DFT results

GGA-PBE predicts that rhombohedral AlIn3O6 (space group R3) (-2% biaxial strain in the (10-10) plane) has a calculated smallest direct gap of 1.764 eV.

r²SCAN predicts that tetragonal CoTiF6 (space group P4/mmm) (P4/mmm order with 67% unlike pairs) has a largest spin moment on one atom of 2.645 μB.

LDA gives TaNbW2Se8 (space group Pmm2) (remark: doubtful: it includes the strain energy of another functional's geometry) an energy of formation of -0.72 eV per atom.

GGA-PBEsol gives Hf2SnSiO8 (space group I-4m2) (+4.5% biaxial strain in the (100) plane, other dimensions held) a lowest optical phonon at the zone centre (negative if imaginary) of -43.18 cm⁻¹, a mean electronic relative permittivity of 4.488 and a long-wavelength refractive index (mean over directions) of 2.119.

SCAN predicts that tetragonal MgCl2 (space group P42/mnm) (-2% biaxial strain in the (001) plane) has a hole mass (harmonic mean over directions) of 1.401 m_e, an energy relative to the unstrained cell of 4.644 meV/atom and a mean in-plane stress, positive in tension of -1.688 GPa.

r2SCAN+D3(BJ) predicts that tetragonal CuGaO2 (space group I4mm) (at 4 GPa) has a change in volume of -4.513 %.

PET-OMat-S (machine-learned potential) predicts that hexagonal TiMoN2 (space group P-6m2) has an energy of formation of -1.09 eV per atom.

GGA-PBEsol predicts that hexagonal Ca2PBr (space group P-6m2) has a lowest optical phonon at the zone centre (negative if imaginary) of 88.61 cm⁻¹.

SevenNet-l3i5 (machine-learned potential) predicts that Ag2PdSn (space group Pm) (remark: without LO-TO splitting) has a top optical phonon of 153 cm⁻¹.

GGA-PBEsol predicts that Fe2AlB2 (space group Cmmm) has a net moment of 0.49 μB per atom. In experiments on Fe2AlB2 (Cmmm), the saturation moment per atom is 0.5 μB (orthorhombic AlFe2B2 type, powder, SQUID magnetometry).

GW (G₀W₀@LDA) gives wurtzite BN (-1% uniaxial strain along [0001]) a calculated smallest direct gap of 10.37 eV. When BN (hexagonal (layered), P63/mmc) is measured, the smallest direct gap is 6.42 eV (film, 300 K, photocurrent excitation spectroscopy).

GGA-PBEsol gives tetragonal LuMnHg2 (space group P4/mmm) (+2% biaxial strain in the (100) plane) a net moment of 0.00 μB per atom.